Simulation summary

* AlGaInAs3 in P3m1: r2SCAN+D3(BJ) (remark: doubtful: it includes the strain energy of another functional's geometry) enthalpy of formation -0.4 eV atom⁻¹
* MnLaSi(100) surface in P4/nmm, 8.0-Å-thick slab: rVV10 (remark: doubtful: it includes the strain energy of another functional's geometry) surface energy σ 1.3 J m⁻²
* Pd2LaGe2 in I4/mmm, Zr substituting for La (Zr_La), 1/5 substitution: DFT-r2SCAN substitution energy E_sub 1.7 eV
* K3B2Ta2NbO12 in Amm2, neutral B self-interstitial (B_i), vs. pure elements, 40 atoms/cell: PW91 (remark: doubtful: it includes the strain energy of another functional's geometry) energy of formation 3.0 eV
* AgCu2Sn in Ama2, (100) surface, 6.7 Å film: DFT-PBE WF 4.5 eV
* rock-salt KF(001) surface, 10.6-Å-thick slab: DFT-PBEsol valence band maximum below the vacuum level 6.1 eV [measured: KF (Fm-3m): ionisation energy = 10.44 eV (photoelectric threshold)]
* GeAs, atomically thin sheet: DFT-PBE EA 3.8 eV
* AuAgO in Cmme, neutral O vacancy (V_O), cell size N_atoms = 24: PBE+D3(BJ) theoretical largest eigenvalue gap in the neighborhood of the Fermi level 0.874 eV, theoretical energy separation between the highest filled and lowest empty states 0.874 eV
* elpasolite CrKRb2F6, In substituting for Cr (In_Cr), 1/4 substitution: AM05 total spin magnetic moment of the cell 9 μ_B, largest local magnetic moment (spin contribution) 2.759 μ_B
* TlGaSeTe in R3m, sheet, 2 layers: HSEsol theoretical energy band gap 0.9 eV
* AlAg2Sc(110) surface in Fm-3m, 9.2-Å-thick slab: DFT-PBE (remark: doubtful: it includes the strain energy of another functional's geometry) surface energy σ 1.3 J m⁻²
* Ni4La2Si3Ge in Amm2: DFT-PBEsol near-Fermi-level density of states (DOS, window half-width ≈ 0.4 eV) 0.723 states/eV per atom, LaNi2Ge2–LaNi2Si2 mixing energy (I4/mmm endmembers as reference) -2.027 meV per atom
* PbK2SiTe4(010) surface in C2/m, 10.5-Å-thick slab: DFT-r2SCAN near-Fermi-level density of states (DOS, window half-width ≈ 0.2 eV) 0.345 states/eV per atom
* bcc Au(110) surface, 11.5-Å-thick slab: optB88-vdW theoretical energy band gap 0.0 eV [measured: bulk Au (phase not stated): band gap = 0 eV (a metal, no gap)]
* Pb2K2PSb(11-20) surface in P3m1, 4.4-Å-thick slab: DFT-PBE mean nearest-neighbour (NN) spacing 2.926 Å, height difference between the highest and lowest nuclei in the film 3.178 Å, shortest nearest-neighbor distance 2.583 Å
* TaN, (10-10)-oriented film, ≈8 Å thick, Ta → W substitution at the outermost Ta sites: DFT-r2SCAN WF 4.5 eV
* Al7Ga in Cmmm, neutral Ga vacancy (V_Ga), 32-atom supercell, Ga-rich conditions: DFT-PBEsol energy of formation 0.6 eV
* CdBaSbF(100) surface in P4/nmm, 7.0-Å-thick slab: PET-MAD-S 1.6 (machine-learned potential) surface energy σ 0.6 J m⁻²
* NiCoFe(11-20) surface in P3m1, 4.9-Å-thick slab: DFT-PBEsol WF 4.4 eV
* γ-GaSe in R3m, atomically thin sheet, 3-layer slab: DFT-r2SCAN valence band maximum below the vacuum level 5.6 eV [measured: GaSe (phase not stated): ionisation energy = 5.4 eV]
* AlGaPAs in P3m1: HSE06@PBE theoretical largest eigenvalue gap in the neighborhood of the Fermi level 1.847 eV, theoretical energy separation between the highest filled and lowest empty states 1.847 eV
* Cu in Fm-3m: DFT-r2SCAN mean atomic volume 11 A^3/atom [measured: volume = 11.81 Å³/atom (diffraction)]
* PbGeSi6C6Sn2 in Pm: DFT (LDA) (remark: doubtful: it includes the strain energy of another functional's geometry) enthalpy of formation 0.4 eV atom⁻¹
* ZrHfAl4C5 in R3m, neutral Al vacancy (V_Al) (site 2 of 4), cell size N_atoms = 33: RPBE (remark: doubtful) near-Fermi-level density of states (DOS, window half-width ≈ 0.4 eV) 0.286 states/eV per atom